DFT results

FeNa5O4 (Pmmn, orthorhombic) was studied in DFT-r2SCAN, where its largest spin moment on one atom equals 3.960 μB.

Within rev-vdW-DF2, Ga2Ge2Te5 (P-3m1, trigonal) is found to have a lattice constant a of 4.122 Å, a lattice constant c of 16.62 Å, a density of 6.267 g/cm³ and a mean distance to the nearest neighbour of 2.841 Å.

Within revTPSS, CaHfO6PbSr (F-43m, cubic) (remark: doubtful) is found to have a hole mass (harmonic mean over directions) of 1.215 m_e.

Within EAM (force field), TaW2 (Fmmm, orthorhombic) ([010] axis strained uniaxially by -0.75%) is found to have a volume of 16.4 Å³/atom.

Ga2LaPt3 (P6/mmm, hexagonal) (+1% isotropic strain within the (0001) plane) was studied in DFT-r2SCAN, where its volume equals 18.5 Å³/atom.

Within optB88-vdW, BaF3Li (Pm-3m, cubic) is found to have a volume of 12.9 Å³/atom.

Within rev-vdW-DF2, ReSTe (R3m, rhombohedral) (+2% isotropic strain within the (0001) plane) is found to have a density of states within about 0.2 eV of the Fermi level of 0.895 states/eV per atom and a mean Fermi velocity of 2.563 10⁵ m/s.

CoIrRu (Imm2, orthorhombic) ([001] axis strained uniaxially by -1.6%) was studied in DFT-PBE, where its longest distance from Co to its first shell of neighbours equals 2.678 Å and its mean transverse strain equals 0.390 %.

Within PBE+D3(BJ), BiSbTe2 (P3m1, trigonal) (+2.4% isotropic strain within the (0001) plane) is found to have an energy relative to the unstrained cell of 7.583 meV/atom and a mean in-plane stress, positive in tension of 1.536 GPa.

Within DFT-r2SCAN, Nb5P6 (P63/mcm, hexagonal) is found to have a volume of 17.0 Å³/atom.

Within DFT (LDA), ε-InSe (-2.4% isotropic strain within the (0001) plane) is found to have an energy relative to the unstrained cell of 9.114 meV/atom and a mean in-plane stress, positive in tension of -2.231 GPa.

Within DFT (LDA), ScInAl2As4 (P3m1) (+1.5% biaxial strain in the (0001) plane) is found to have a lattice constant a of 4.164 Å, a lattice constant c of 26.95 Å, a density of 4.215 g/cm³, a mean distance to the nearest neighbour of 2.509 Å, a shortest distance from As to its first shell of neighbours of 2.437 Å and a longest distance from As to its first shell of neighbours of 2.629 Å.

ordered In0.5Ga0.5N (Pmn21, orthorhombic) ([010] axis strained uniaxially by -2%) was studied in PW91, where its calculated smallest direct gap equals 0.403 eV. In the lab, In0.5Ga0.5N (alloy, wurtzite, P63mc) shows a band gap of 1.75 eV (film, 295 K, optical absorption).

RhPtO4 (Cmmm) was studied in SevenNet-0 (machine-learned potential), where its bulk modulus equals 229 GPa.

Within DFT-PBE, CoNiRu (P3m1, trigonal) (+2% isotropic strain within the (0001) plane) is found to have a net moment of 0.60 μB/atom.

Within PET-MAD-S 1.6+D3(BJ) (machine-learned potential), PtS4Ti (P2/m, monoclinic) is found to have a lowest optical phonon at the zone centre (negative if imaginary) of -131.6 cm⁻¹.

Within DFT-PBEsol, GeSe2 (P42/mnm, tetragonal) is found to have a density of states within about 0.2 eV of the Fermi level of 0.586 states/eV per atom.

Within mBJ, GeSiO4 (C2) is found to have a calculated smallest direct gap of 6.460 eV.

Within PBE+U, Eu3P12Sn3Sr11 (R3, rhombohedral) is found to have a largest spin moment on one atom of 6.730 μB.

AgCeCuGe2 (I-4m2, tetragonal) (-0.5% isotropic strain within the (001) plane) was studied in DFT-PBE (remark: doubtful), where its density of states within about 0.2 eV of the Fermi level equals 1.526 states/eV per atom and its spin polarisation near the Fermi level equals 78.42 %.

Within rev-vdW-DF2, TaMoSe4 (P-6m2) (remark: without LO-TO splitting) is found to have a top optical phonon of 331 cm-1.

Within DFT (LDA), Pb3S2Se (P-3m1, trigonal) (+0.8% isotropic strain within the (0001) plane) is found to have a lattice constant a of 4.217 Å, a lattice constant c of 10.15 Å, a density of 8.119 g/cm³, a mean distance to the nearest neighbour of 2.952 Å, a shortest distance from S to its first shell of neighbours of 2.939 Å and a longest distance from S to its first shell of neighbours of 2.941 Å.

Within SevenNet-0 (machine-learned potential), HfSe (P-6m2, hexagonal) (remark: without LO-TO splitting) is found to have a top optical phonon of 192 cm-1.

Within AM05, MgSe2Te2Zn3 (P3m1, trigonal) (+1.6% isotropic strain within the (0001) plane) is found to have a volume of 27.7 Å³/atom.

Within DFT-PBE, GaGeSbTe4 (I-4m2, tetragonal) is found to have a density of 5.986 g/cm³, a mean distance to the nearest neighbour of 2.853 Å, a lattice constant a of 6.044 Å, a lattice constant c of 11.76 Å and a mean distance from the Ga site to its 6 nearest neighbours of 2.943 Å.

MgHf2O5 (Cmcm) (-0.5% biaxial strain in the (010) plane) was studied in DFT-PBEsol (remark: doubtful), where its hole mass (harmonic mean over directions) equals 0.989 m_e.

Within DFT-PBE, Ba2O6SnTi (P4/mmm, tetragonal) is found to have an energy of formation of -2.63 eV/atom.

FeRu3Zn2Si2 (I4mm) was studied in DFT-PBE, where its energy of formation equals -0.29 eV/atom.

NZr (P63/mmc, hexagonal) ([0001] axis strained uniaxially by +0.5%) was studied in DFT-PBEsol (remark: without LO-TO splitting), where its top optical phonon equals 635 cm-1.

Within DFT-PBE, Ba2O6TiZr (P4mm, tetragonal) (space group Cm before optimization) (remark: doubtful: it includes the strain energy of another functional's geometry) is found to have an energy of formation of -3.17 eV/atom.

A sheet of Re2S3Se was studied in DFT-PBEsol (remark: doubtful), where its work function equals 4.32 eV.

Within HSE06@PBE, a sheet of AlBAs2 is found to have a calculated band gap of 2.20 eV.